Simulation summary

compound & space group & method & cell volume per atom [Å^3/atom] & experimental value \\
\hline
rock-salt YbS & Fm-3m & revPBE+D3 & 20 & volume 22.87 Å³/atom (diffraction) \\
silver metaantimonate & Fd-3m & SCAN & 14 & volume 13.44 Å³/atom (298 K, diffraction) \\